We ran rSCAN on Ca2PdH4 in I4/mmm and found that its computed minimum direct energy gap is 0.877 eV.
When Li6WO6 in R-3 is calculated with HSE06 hybrid DFT, the computed minimum direct energy gap is 5.083 eV.
When orthorhombic bismuth selenide ((001) biaxial strain, ε = -1.5%) is calculated with PBEsol+D3(BJ), the computed minimum direct energy gap is 1.015 eV. Experiment gives unstrained Bi2Se3 (trigonal layered, R-3m) a band gap of 0.2 eV (optical measurement).
We ran vdW-DF-cx on Pb3 Se4 Sn1 in C2/m (under an applied pressure of 3 GPa) (remark: doubtful: the gap is so narrow that the bands may be crossed or inverted) and found that its computed minimum direct energy gap is 0.040 eV.
We ran MN12-SX on Mg3 Nb6 O11 in P-3m1 ((0001) biaxial strain, ε = -1.5%) and found that its computed minimum direct energy gap is 1.796 eV.
When ordered In₀.₆Sc₀.₄N in C2/m (uniaxially strained by +1% along [001]) is calculated with DFT (PBEsol), the computed minimum direct energy gap is 1.682 eV.
We ran revM06 on Al2 Ga1 Se3 in C2/m and found that its computed minimum direct energy gap is 3.920 eV.
When Al1 As6 B1 Ga4 in P3m1 ((11-20) biaxial strain, ε = -2%) is calculated with HSE06 hybrid DFT, the computed minimum direct energy gap is 0.647 eV, the E_strain is 9.904 meV/atom and the mean biaxial stress (tension positive) is -3.797 GPa.